Computed values

* AlNbO6Pb2 [P4/mmm, no. 123], +3.6% isotropic strain within the (110) plane: DFT (PBEsol) lattice constant a 3.968 Å, lattice constant c 8.081 Å, density 8.242 g/cm³, mean distance to the nearest neighbour 2.121 Å, shortest distance from Al to its first shell of neighbours 1.984 Å, longest distance from Al to its first shell of neighbours 2.017 Å
* Mg2N4SiSn [I-4, no. 82], +1% isotropic strain within the (001) plane: DFT (PBEsol) lattice constant a 4.758 Å, lattice constant c 8.671 Å, density 4.254 g/cm³, mean distance to the nearest neighbour 1.889 Å, shortest distance from Mg to its first shell of neighbours 2.080 Å, longest distance from Mg to its first shell of neighbours 2.127 Å
* S3SeTeZn5 [R3m, no. 160], -3.6% isotropic strain within the (0001) plane: DFT (PBE) lattice constant a 3.852 Å, lattice constant c 50.17 Å, density 4.864 g/cm³, mean distance to the nearest neighbour 2.375 Å, shortest distance from Zn to its first shell of neighbours 2.321 Å, longest distance from Zn to its first shell of neighbours 2.651 Å
* tetragonal Si3Ta5: DFT (PBE) lattice constant a 6.557 Å, lattice constant c 11.94 Å, density 12.80 g/cm³, mean distance to the nearest neighbour 2.573 Å; vs measured: a = 9.86, c = 5.05 Å (tetragonal), density = 13.06 g/cm³ (X-ray)
* O6Si2Sn [C222, no. 21], uniaxial strain ε = +2.4% along [010]: DFT (PBEsol) lattice constant a 5.205 Å, lattice constant b 9.783 Å, lattice constant c 5.793 Å, density 3.050 g/cm³, mean distance to the nearest neighbour 1.655 Å, shortest distance from Si to its first shell of neighbours 1.616 Å
* HfZrTiN3 [P3m1], +2.4% uniaxial strain along [11-20]: DFT (PBEsol) lattice constant a 3.145 Å, lattice constant c 7.579 Å, density 9.074 g/cm³, mean distance to the nearest neighbour 2.183 Å, shortest distance from N to its first shell of neighbours 2.131 Å, longest distance from N to its first shell of neighbours 2.299 Å
* SnCdS2 [P4mm], at 0.5 GPa: rev-vdW-DF2 lattice constant a 5.016 Å, lattice constant c 3.793 Å, density 5.137 g/cm³, mean distance to the nearest neighbour 2.643 Å, shortest distance from Cd to its first shell of neighbours 2.586 Å, longest distance from Cd to its first shell of neighbours 2.586 Å
* Y4Sc2InGaN8 [Cm], -2.4% biaxial strain in the (001) plane: DFT (PBEsol) lattice constant a 21.25 Å, lattice constant b 3.224 Å, lattice constant c 5.825 Å, density 6.214 g/cm³, mean distance to the nearest neighbour 2.245 Å, shortest distance from Ga to its first shell of neighbours 2.171 Å
* CdIn2Se4 [I-42m, no. 121], under an applied pressure of 3 GPa: DFT (PBE) lattice constant a 5.754 Å, lattice constant c 11.63 Å, density 5.676 g/cm³, mean distance to the nearest neighbour 2.617 Å, shortest distance from In to its first shell of neighbours 2.610 Å, longest distance from In to its first shell of neighbours 2.610 Å; vs measured: CdIn2Se4 (tetragonal pseudocubic, P-42m) at ambient pressure: density = 5.54 g/cm³
* As2Ni2Sr [I4/mmm, no. 139], +3% isotropic strain within the (001) plane: DFT (PBE) lattice constant a 4.279 Å, lattice constant c 10.16 Å, density 6.336 g/cm³, mean distance to the nearest neighbour 2.589 Å, shortest distance from Sr to its first shell of neighbours 3.320 Å, longest distance from Sr to its first shell of neighbours 4.279 Å; vs measured: unstrained As2Ni2Sr (ThCr2Si2-type tetragonal, I4/mmm): a = 4.137, c = 10.188 Å (single crystal, 124 K, single-crystal x-ray diffraction)
* NiCu3 [I4/mmm]: DFT (PBE) lattice constant a 3.625 Å, lattice constant c 7.090 Å, density 8.887 g/cm³, mean distance to the nearest neighbour 2.535 Å
* HfLi8O6 [R-3, no. 148]: DFT (PBEsol) lattice constant a 5.442 Å, lattice constant c 15.35 Å, density 4.175 g/cm³, mean distance to the nearest neighbour 1.924 Å, shortest distance from Li to its first shell of neighbours 1.875 Å, longest distance from Li to its first shell of neighbours 2.619 Å
* Gd2CuO4 [I4/mmm], -0.5% uniaxial strain along [001]: DFT (PBE) lattice constant a 3.915 Å, lattice constant c 11.91 Å, density 8.040 g/cm³, mean distance to the nearest neighbour 2.146 Å, shortest distance from Cu to its first shell of neighbours 1.957 Å, longest distance from Cu to its first shell of neighbours 1.957 Å; vs measured: unstrained Gd2CuO4 (tetragonal, I4/mmm): a = 3.89, c = 11.85 Å
* AsIn3Sb2 [Imm2, no. 44], under an applied pressure of 2 GPa: DFT (PBEsol) lattice constant a 4.457 Å, lattice constant b 13.36 Å, lattice constant c 6.280 Å, density 5.886 g/cm³, mean distance to the nearest neighbour 2.668 Å, shortest distance from As to its first shell of neighbours 2.607 Å
* 6H-SZn, uniaxial strain ε = -4.5% along [0001]: DFT (PBE) lattice constant a 3.891 Å, lattice constant c 18.03 Å, density 4.107 g/cm³, mean distance to the nearest neighbour 2.319 Å, shortest distance from S to its first shell of neighbours 2.318 Å, longest distance from S to its first shell of neighbours 2.350 Å; vs measured: unstrained SZn (6H, P63mc): a = 3.824 Å, density = 4.099 g/cm³
* NaS2Yb [R-3m, no. 166], uniaxial strain ε = -1% along [0001]: DFT (r2SCAN) lattice constant a 3.900 Å, lattice constant c 19.57 Å, density 5.029 g/cm³, mean distance to the nearest neighbour 2.737 Å, shortest distance from Na to its first shell of neighbours 2.874 Å, longest distance from Na to its first shell of neighbours 2.874 Å; vs measured: unstrained NaS2Yb (R-3m): a = 3.901, c = 19.736 Å (293 K, diffraction)
* Co3NiRuSi10 [Imm2, no. 44]: DFT (r2SCAN) lattice constant a 3.777 Å, lattice constant b 5.445 Å, lattice constant c 19.02 Å, density 5.241 g/cm³, mean distance to the nearest neighbour 2.305 Å
* InN2Sc [R-3m, no. 166], uniaxial strain ε = +1.5% along [0001]: DFT (PBE) lattice constant a 3.263 Å, lattice constant c 32.26 Å, density 6.289 g/cm³, mean distance to the nearest neighbour 2.300 Å, shortest distance from In to its first shell of neighbours 2.345 Å, longest distance from In to its first shell of neighbours 2.350 Å
* Bi2GeSb2Se7 [P3m1, no. 156]: rVV10 lattice constant a 4.159 Å, lattice constant c 22.55 Å, density 6.326 g/cm³, mean distance to the nearest neighbour 2.896 Å, shortest distance from Sb to its first shell of neighbours 2.856 Å, longest distance from Sb to its first shell of neighbours 3.074 Å
* Ag2Se [I4/mmm], -1% biaxial strain in the (001) plane: DFT (PBE) lattice constant a 4.514 Å, lattice constant c 6.552 Å, density 7.331 g/cm³, mean distance to the nearest neighbour 2.789 Å, shortest distance from Ag to its first shell of neighbours 2.789 Å, longest distance from Ag to its first shell of neighbours 2.789 Å; vs measured: unstrained Ag2Se (P212121): density = 8 g/cm³
* CoGe2K3O7 [C2/c, no. 15]: PBE+U lattice constant a 9.238 Å, lattice constant b 16.36 Å, lattice constant c 7.638 Å, β of the conventional cell 127.1 °
* Ga6In2S3Se5 [P3m1, no. 156]: PBE+D3(BJ) lattice constant a 3.767 Å, lattice constant c 31.88 Å, density 4.827 g/cm³, mean distance to the nearest neighbour 2.471 Å, shortest distance from S to its first shell of neighbours 2.397 Å, longest distance from S to its first shell of neighbours 2.509 Å
* O'3-NaNiO2 [C2/m]: DFT (PBE) lattice constant a 5.463 Å, lattice constant b 2.865 Å, lattice constant c 5.615 Å, density 4.608 g/cm³, mean distance to the nearest neighbour 2.024 Å, β of the conventional cell 111.2 °; vs measured: a = 5.321, b = 2.844, c = 5.582 Å (powder diffraction, on the paper's own axes), density = 4.72 g/cm³ (monoclinic low-temperature form)
* Ga3InP3Sb [Pmm2, no. 25], uniaxial strain ε = -1.2% along [100]: DFT (PBE) lattice constant a 4.013 Å, lattice constant b 8.253 Å, lattice constant c 5.794 Å, density 4.662 g/cm³, mean distance to the nearest neighbour 2.455 Å, shortest distance from P to its first shell of neighbours 2.392 Å